Simulation summary

DFT-PBEsol gives AgFeO4 (I-4) a crystallographic density Dx of 4.432 g/cc, a mean nearest-neighbour (NN) spacing of 1.715 Å and a lattice parameter a of 6.137 Å.
DFT-r2SCAN gives Co2LaAs2 (Fmmm) a volume of 17.2 Å³ per atom. When Co2LaAs2 (I4/mmm) is measured, the volume is 17.21 Å³/atom (298 K, diffraction).
PET-OMat-S (machine-learned potential) gives CrB-type NbB (remark: without LO-TO splitting) a highest Γ-point phonon frequency of 589 1/cm.
DFT-PBEsol predicts that Sn2GaAg (P4/mmm) has an enthalpy of formation of 0.02 eV atom⁻¹.
SevenNet-0 (machine-learned potential) gives AlAuS2 (P2/c) an enthalpy of formation of -0.68 eV atom⁻¹.
DFT-HSE06 gives NbPO5 (P4/nmm) a calculated band gap of 4.89 eV.
GFN1-xTB (tight binding) predicts that Ti3MoN4 (Pmmm) has a lowest Γ-point phonon frequency excluding acoustic modes (imaginary reported as negative) of -70.47 1/cm.
DFT-HSE06 predicts that In6PN4Sb (P3m1) (remark: doubtful: it includes the strain energy of another functional's geometry) has an enthalpy of formation of 0.12 eV atom⁻¹.
DFT-HSE06 gives PdScP (F-43m) a calculated smallest valence-to-conduction band gap at the same k-point of 1.468 eV.
DFT-r2SCAN predicts that In4P2AsSb (P3m1) (-1% biaxial strain in the (0001) plane) has a lowest Γ-point phonon frequency excluding acoustic modes (imaginary reported as negative) of 31.34 1/cm.
TASK gives HgBaKAs (F-43m) a directionally averaged hole effective mass (harmonic mean) of 0.417 m0.
DFT-r2SCAN gives NiLa2O2 (I4/mmm) (on the lattice of La2NiN2) a N(E) within ~0.2 eV of EF of 0.468 states/eV per atom.